DFT results

(0001)-oriented ilmenite nickel titanate surface (space group R$\bar{3}$), thickness t = 18.4 Å; PBEsol+U; ionisation energy: 7.76 eV
MoO$_6$W (space group Amm2); rev-vdW-DF2; unit cell dimension a: 3.763 Å; b-axis lattice constant: 3.778 Å; unit-cell parameter c: 14.32 Å; calculated density: 6.128 g/cm³; avg. NN distance r$_{NN}$: 1.812 Å; average layer spacing d$_{avg}$: 7.161 Å
(110)-oriented zinc-blende ZnS surface, thickness t = 7.6 Å; GLLB-SC; calculated E$_g$^dir: 4.362 eV; vs measured: bulk ZnS (cubic, F-43m): band gap = 3.68 eV (298 K)
rhodium silicide, (010) thin film, with a thickness of about 9 Å; DFT-PBE; unit cell dimension a: 4.607 Å; b-axis lattice constant: 5.537 Å; avg. NN distance r$_{NN}$: 2.389 Å; z$_{max}$ − z$_{min}$ of the atomic positions: 7.513 Å
PdPtTe$_4$ (space group P2$_1$/c), neutral interstitial Ar ($\mathrm{Ar_{i}}$), 24-atom host supercell; DFT-r2SCAN; largest displacement magnitude among host-lattice atoms: 2.649 Å
β-bismuth monoiodide, substitutional S on the I site ($\mathrm{S_{I}}$) (site 2 of 2), substitution level 1/12; r2SCAN+D3(BJ); calculated largest eigenvalue gap in the neighborhood of the Fermi level: 0.661 eV; calculated E$_{gap}$ (HOMO-LUMO): 0.000 eV; vs measured: BiI (C2/m): band gap = 0.12 eV (at 316 K, by angle-resolved photoemission, on a single crystal)
tantalum hemicarbide, (10$\bar{1}$0) thin film, ≈8 Å thick, Ta → V substitution at the outermost Ta sites; DFT-PBEsol; net spin moment: 0.31 Bohr magnetons per atom
cobalt aluminide (space group C2/m); DFT-PBEsol; shortest interatomic contact: 2.449 Å
C$_2$GeSi$_3$ (space group Imm2), substitutional N on the C site ($\mathrm{N_{C}}$), with 10% nitrogen; DFT-PBEsol; density of states within about 0.4 eV of the Fermi energy: 0.103 states/eV per atom
Bi$_2$OS$_2$, 2D sheet; DFT-PBEsol; conduction band minimum below the vacuum level: 3.45 eV
SiTiY (space group P4/nmm); WC; density of states within about 0.4 eV of the Fermi energy: 1.077 states/eV per atom
(10$\bar{1}$1)-oriented Cu$_4$Pt surface (space group R$\bar{3}$m), thickness t = 6.8 Å; revPBE (remark: doubtful: the k-mesh, or the interpolation on it, may be too coarse); density of states within about 0.2 eV of the Fermi energy: 0.392 states/eV per atom
Janus SSeSn (space group P3m1), substitutional Br on the S site ($\mathrm{Br_{S}}$), substitution level 1/9; SevenNet-l3i5+D3(BJ) (machine-learned potential); substitution energy E$_{sub}$: -0.69 eV
W (space group Im-3m); DFT-PBE; average volume per atom: 16.1 Å^3/atom; vs measured: volume = 15.85 Å³/atom (diffraction)
(100)-oriented MgO$_5$Zn$_4$ surface (space group C2/m), thickness t = 13.0 Å; HSEsol; calculated E$_g$^dir: 1.126 eV; vs measured: Zn0.8Mg0.2O (alloy, Fm-3m): smallest direct gap = 4.73 eV (film, abstract says band gap)
magnesium iodide, 2D sheet; DFT-PBE; unit cell dimension a: 4.205 Å; avg. NN distance r$_{NN}$: 2.949 Å; z$_{max}$ − z$_{min}$ of the atomic positions: 3.348 Å; mean Mg–neighbor distance (6 nearest neighbors): 2.949 Å